zinc-blende GaAs (F-43m) was studied in DFT (PBEsol), where its compression modulus equals 69 GPa. When GaAs (F-43m) is measured, the bulk modulus is 76.9 GPa (extrapolated to 0 K).

Within PET-OMat-S (machine-learned potential), Ti2GaAl (Cmmm) is found to have a compression modulus of 109 GPa.

MgHg4S5 (R3m) was studied in MACE-MPA-0 (machine-learned potential), where its compression modulus equals 49 GPa.

Sc3In2N5 (I4/mmm) was studied in SevenNet-0 (machine-learned potential), where its compression modulus equals 192 GPa.

Ga5NP2As2 (R3m) was studied in PET-OMAD-S (machine-learned potential), where its compression modulus equals 80 GPa.

TiNi3 (Pm-3m) (constrained to the FeNi3 lattice) was studied in EAM (force field), where its compression modulus equals 247 GPa.

Sn2CdSeTe2 (P3m1) was studied in SevenNet-0 (machine-learned potential), where its compression modulus equals 43 GPa.

AuGa2 (P-3m1) was studied in PET-OMat-S (machine-learned potential), where its compression modulus equals 64 GPa.

Within SevenNet-0 (machine-learned potential), Rb2PbSeSO6 (R-3m) is found to have a compression modulus of 27 GPa.

CoVSi2 (Pmmm) was studied in DFT (PBE), where its compression modulus equals 188 GPa.

SnSi7C8 (P3m1) was studied in GFN1-xTB (tight binding), where its compression modulus equals 202 GPa.

PbGe11 (P3m1) was studied in DFT (PBEsol), where its compression modulus equals 61 GPa.

Within PET-OMat-S (machine-learned potential), V3Fe3Co2 (P-4m2) is found to have a compression modulus of 193 GPa.

Within DFT (PBEsol), Fe (Fm-3m) (remark: doubtful) is found to have a compression modulus of 316 GPa. Experimentally, Fe (Im-3m) has a bulk modulus of 168.3 GPa (isothermal).

Within DFT (PBEsol), GeSiO4 (I-4) is found to have a compression modulus of 26 GPa.

Within PET-OMat-S (machine-learned potential), AgCuCoSn (Pmm2) is found to have a compression modulus of 106 GPa.

FeSe2 (P63/mmc) was studied in PBE+D3(BJ), where its compression modulus equals 49 GPa. When FeSe2 (marcasite type (ferroselite), Pnnm) is measured, the bulk modulus is 114.1 GPa (single crystal, 298 K, third-order Birch-Murnaghan fit, pressure derivative fixed at 4.6, X-ray diffraction under pressure).

Within PET-OMAD-S (machine-learned potential), Al4As3Sb (Cm) is found to have a compression modulus of 62 GPa.

ZrW (Cmmm) was studied in r2SCAN meta-GGA, where its compression modulus equals 174 GPa.

In3N2As (I-4m2) was studied in PET-OMAD-S (machine-learned potential), where its compression modulus equals 95 GPa.

TiGeO4 (Cmmm) (on the lattice of SnGeO4) was studied in DFT (PBE), where its compression modulus equals 125 GPa.

Within optB86b-vdW, AlCo (Pm-3m) (constrained to the TiCo lattice) is found to have a compression modulus of 105 GPa. Experiment gives unstrained AlCo (Pm-3m) a bulk modulus of 162 GPa.

Within MACE-MPA-0 (machine-learned potential), YInN2 (P4/mmm) is found to have a compression modulus of 148 GPa.

orthorhombic PtSi was studied in DFT (PBE), where its compression modulus equals 175 GPa.

wurtzite ZnSe (P63mc) (started as wurtzite) was studied in Stillinger-Weber (force field), where its compression modulus equals 63 GPa. Measurements on ZnSe (cubic ZnS type, F-43m) find a bulk modulus of 60 GPa (mean cation polyhedral modulus, equals crystal's by symmetry).

Ga3V3N8 (P-6) was studied in PET-OMAD-S (machine-learned potential), where its compression modulus equals 157 GPa.

Within DFT (PBE), wurtzite AlP is found to have a compression modulus of 83 GPa. As measured, AlP (F-43m) has a bulk modulus of 95 GPa.

Cu2TiWO6 (R3) was studied in PET-OMAD-S (machine-learned potential) (remark: doubtful), where its compression modulus equals 220 GPa.

AsGaSc2N4 (Pm) was studied in MACE-MPA-0 (machine-learned potential), where its compression modulus equals 78 GPa.

Within r2SCAN meta-GGA, LiBiTe2 (R-3m) is found to have a compression modulus of 32 GPa.

Mn3Co6Ga2Si (P-3m1) was studied in MACE-MPA-0 (machine-learned potential), where its compression modulus equals 181 GPa.

Within DFT (PBE), rock-salt GeSe (Fm-3m) is found to have a compression modulus of 59 GPa. Measurements on GeSe (Pnma) find a bulk modulus of 37.9 GPa.